Within DFT-r2SCAN, scheelite-type yttrium orthovanadate (-1.2% (100) biaxial strain) is found to have an average volume per atom of 11.7 A^3/atom. When unstrained YVO4 (I41/amd) is measured, the volume is 13.28 Å³/atom (diffraction).